{"compound": "BaSb3", "space_group": "P21/c", "system": "-3.6% biaxial strain in the (001) plane, other dimensions held", "method": "r2SCAN", "computed energy gap [eV]": 0.51}
{"compound": "BaNiCl6", "space_group": "R-3m", "method": "WC", "remark": "doubtful: it includes the strain energy of another functional's geometry", "E_f [eV/atom]": -1.22}
{"compound": "Ag2CdGeSe3Te", "space_group": "Cm", "system": "ε_[100] = -1%, uniaxial", "method": "r2SCAN", "E_strain [meV per atom]": 0.403, "uniaxial stress (+ tensile, − compressive) [GPa]": -0.451}
{"compound": "Mn3Sn", "space_group": "Pm-3n", "method": "HSE06", "remark": "not the ground state", "mean density of states in a window of roughly ±0.2 eV centred on EF [states/eV per atom]": 0.401, "spin polarization around the Fermi energy [%]": -13.21, "largest on-site spin moment [μ_B]": 4.091, "measured": "Mn3Sn (P63/mmc): ordered moment 3 μB (for Mn, by neutron diffraction)"}
{"compound": "RbNaMnF5", "space_group": "Pmmm", "method": "HSE06", "atomic volume [Å3/atom]": 17.4}
{"compound": "Y2PdGe6", "space_group": "Amm2", "method": "PBEsol", "atomic volume [Å3/atom]": 19.5}
{"compound": "BaNi2Zn3", "space_group": "Cmcm", "method": "r2SCAN", "mean density of states in a window of roughly ±0.4 eV centred on EF [states/eV per atom]": 0.549}
{"compound": "Y3MoS6", "space_group": "R-3", "method": "SOGGA", "remark": "not the ground state", "spin polarization around the Fermi energy [%]": 31.64, "largest on-site spin moment [μ_B]": 1.570}
{"compound": "Ir7Ga3", "space_group": "C2/m", "method": "MACE-MPA-0 (machine-learned potential)", "remark": "without LO-TO splitting", "maximum zone-center phonon frequency (no LO-TO splitting) [cm-1]": 264}
{"compound": "Cu5NiSn2", "space_group": "R3m", "method": "LDA", "remark": "doubtful: it includes the strain energy of another functional's geometry", "E_f [eV/atom]": 0.00}
{"compound": "CsHgScF6", "space_group": "P312", "method": "PET-MAD-S 1.6 (machine-learned potential)", "bulk modulus [GPa]": 27}
{"compound": "Sn2S2SeTe", "space_group": "Cm", "method": "r2SCAN+rVV10", "E_f [eV/atom]": -0.38}